Simulation summary

LaB₂ in P6/mmm ((112̄0) biaxial strain, ε = +3%) was studied in r²SCAN, where its atomic volume equals 14.1 Å3/atom. An ultrathin sheet of aluminium monoselenide (AlSe) was studied in PBE0@PBE, where its theoretical lowest direct bandgap equals 4.075 eV. Within GGA-PBEsol, gallium sesquioxide (Ga₂O₃) in Ia3̄ is found to have an E_f of -1.95 eV atom⁻¹. In the lab, Ga2O3 (β, monoclinic, C2/m) shows a formation enthalpy of -1089.1 kJ/mol, or -2.2576 eV/atom. Within HSE, ordered Zr₀.₅Ti₀.₅I₄ in C2 ((100) biaxial strain, ε = -0.5%) is found to have a theoretical lowest direct bandgap of 2.022 eV. Fe6PtNi in P4/mmm (-1.5% uniaxial strain along [100], other dimensions held) was studied in GGA-PBEsol, where its magnetization M equals 2.10 μ_B/atom. Within vdW-DF-cx, TaMnRuAl in F4̄3m ((001) biaxial strain, ε = -1.5%) is found to have a magnetization M of 0.23 μ_B/atom. La₂ScAlO₆ in I4/m was studied in r²SCAN, where its theoretical lowest direct bandgap equals 4.002 eV. Within GW (G₀W₀@PBE), β-cristobalite silicon(IV) oxide in I4̄2d is found to have a theoretical lowest direct bandgap of 8.848 eV. When SiO2 (P42/mnm) is measured, the optical gap is 8.75 eV (single crystal, 290 K, optical absorption threshold).